r2SCAN+rVV10 gives Tl2CdSnTe4 (thallium cadmium tin telluride) [I-42m] a volume of 32.7 Å3/atom. As measured, Tl2CdSnTe4 (I-42m) has a volume of 32.02 Å³/atom (175 K, diffraction).
r²SCAN gives alpha-SrCN2 [Pnma] a volume of 16.7 Å3/atom. As measured, SrCN2 (R-3m) has a volume of 17.12 Å³/atom (293 K, diffraction).
r²SCAN gives NaCaLaF6 (sodium calcium lanthanum fluoride) [P3] a volume of 13.3 Å3/atom.
r2SCAN+rVV10 gives NaYF4 (sodium yttrium fluoride) [P3] a volume of 11.8 Å3/atom.